Simulation summary

## In<sub>4</sub>Al<sub>2</sub>N<sub>3</sub>As<sub>3</sub> (No. 25)
PBE+D3 results
V/N: 20 Å³/atom

## SrZrNi<sub>4</sub>P<sub>4</sub> (No. 12), at 3 GPa
DFT (PBEsol) results
theoretical E<sub>gap</sub>: 0.0 eV

## marcasite-type RuAs<sub>2</sub>
SevenNet-l3i5 (machine-learned potential) results
V/N: 17 Å³/atom
experiment: volume 16.61 Å³/atom (diffraction)

## WS2, sheet, +1% biaxial strain in its plane
DFT (PBE) results
theoretical direct band gap: 1.813 eV

## La<sub>2</sub>Mg<sub>17</sub> (No. 166)
r2SCAN meta-GGA results
E<sub>f</sub>: -0.1 eV/atom

## orthorhombic ZnSiN<sub>2</sub> (No. 33)
PBE0 results
theoretical direct band gap: 5.921 eV

## MoAl<sub>2</sub> (No. 123), -1.5% biaxial strain in the (001) plane
DFT-LDA results
average DOS within approximately ±0.2 eV of the Fermi level: 0.504 states/eV per atom
average v<sub>F</sub>: 4.420 10⁵ m/s

## MgCd<sub>2</sub>Mn<sub>3</sub>Te<sub>6</sub> (No. 123)
DFT (PBEsol) results
average DOS within approximately ±0.4 eV of the Fermi level: 0.369 states/eV per atom
spin polarization around the Fermi energy: -1.82 %
maximum spin magnetic moment on a single atom: 4.115 μB

## HfMoO<sub>5</sub> (No. 5)
r2SCAN meta-GGA results
theoretical E<sub>gap</sub>: 2.2 eV

## TaPtGe (No. 129), at 4 GPa
DFT (PBE) results
V/N: 17 Å³/atom

## SnSi3Ge4 (Pm)
HSE06 hybrid DFT results
remark: doubtful: it includes the strain energy of another functional's geometry
configurational energy relative to the ordered Cm structure containing 42% unlike pairs: -5.635 meV/atom

## TiHfCN (No. 123)
r2SCAN meta-GGA results
average DOS within approximately ±0.2 eV of the Fermi level: 0.277 states/eV per atom
average v<sub>F</sub>: 7.085 10⁵ m/s

## Ge2ZrTiO6 (Pmm2), at 6 GPa
DFT (PBEsol) results
lattice parameter a: 3.809 angstrom
length of lattice vector b: 7.567 angstrom
cell length c: 4.262 angstrom
D<sub>calc</sub>: 5.141 g/cc
mean nearest-neighbor separation: 1.934 angstrom
shortest Ti–neighbor distance in the first coordination shell: 1.717 angstrom

## GeSi3C3Sn (P3m1), +1.2% biaxial strain in the (11-20) plane
GFN1-xTB (tight binding) results
V/N: 14 Å³/atom

## NbNiSi (No. 216)
revPBE results
E<sub>f</sub>: -0.4 eV/atom

## ZnCo<sub>2</sub>S<sub>4</sub> (No. 227), +2.4% biaxial strain in the (110) plane
PET-OMAD-S (machine-learned potential) results
V/N: 16 Å³/atom

## Pb<sub>7</sub>S<sub>2</sub>Se<sub>5</sub> (No. 12)
PET-MAD-S 1.6 (machine-learned potential) results
V/N: 29 Å³/atom

## Zr3HfO8 (P-4m2), +3% biaxial strain in the (110) plane
DFT (PBEsol) results
lattice strain perpendicular to the (110) planes: -1.276 %

## In<sub>2</sub>Ga<sub>2</sub>Sb<sub>3</sub>As (No. 160)
r2SCAN meta-GGA results
V/N: 30 Å³/atom

## Hf<sub>3</sub>VCN<sub>3</sub> (No. 107)
DFT (PBE) results
remark: doubtful
D<sub>calc</sub>: 11.65 g/cc
mean nearest-neighbor separation: 2.195 angstrom
lattice parameter a: 4.500 angstrom
cell length c: 9.019 angstrom
avg. NN distance at the V site (6 neighbors): 2.257 angstrom

## HfSiC2 (P-6m2)
rev-vdW-DF2 results
K<sub>0</sub>: 153 GPa

## AgCl (P63mc)
rSCAN results
remark: doubtful: it includes the strain energy of another functional's geometry
E − E<sub>rocksalt</sub>: 51.27 meV/atom

## TeSO<sub>6</sub> (No. 148), at 4.5 GPa
DFT (PBEsol) results
remark: without LO-TO splitting
highest-frequency Γ mode without LO–TO splitting: 799 cm-1

## hexagonal close-packed Rh, at 3 GPa
DFT (PBEsol) results
theoretical E<sub>gap</sub>: 0.0 eV
experiment: Rh (phase not stated) at ambient pressure: band gap 0 eV (a metal, no gap)

## CsMnF<sub>4</sub> (No. 85)
PBE+U results
E<sub>f</sub>: -3.0 eV/atom

## Co2SbAsS2 (P21), -0.8% biaxial strain in the (001) plane
DFT (PBE) results
V/N: 15 Å³/atom

## SnMoS<sub>4</sub> (No. 187), +4.5% uniaxial strain along [0001], other dimensions held
HSE06@PBE results
theoretical E<sub>gap</sub>: 0.4 eV

## In<sub>2</sub>AlGaO<sub>6</sub> (No. 8), +1.6% biaxial strain in the (001) plane
DFT (PBEsol) results
total energy per atom referenced to zero strain: 1.967 meV/atom
mean in-plane stress σ<sub>∥</sub> (positive = tensile): 1.976 GPa

## MnZn (Pm-3m)
DFT (PBEsol) results
V/N: 13 Å³/atom
experiment: volume 14.47 Å³/atom (diffraction)

## TiW (Pm-3m), -2.4% uniaxial strain along [111]
SevenNet-0 (machine-learned potential) results
remark: without LO-TO splitting
highest-frequency Γ mode without LO–TO splitting: 183 cm-1

## CdZnO<sub>2</sub> (No. 156)
DFT (PBE) results
remark: doubtful: it includes the strain energy of another functional's geometry
E<sub>f</sub>: -1.2 eV/atom

## In<sub>3</sub>AlSbP<sub>3</sub> (No. 25)
HSE06 hybrid DFT results
theoretical direct band gap: 0.985 eV